- Nb6CP2 (C2/m): DFT (PBEsol) density of states within about 0.4 eV of the Fermi level 0.461 states/eV per atom
- hexagonal ErH₃O₃ (P6₃/m): DFT (PBEsol) (remark: not the ground state) volume 8.3 Å³/atom; vs measured: volume = 8.50 Å³/atom (diffraction)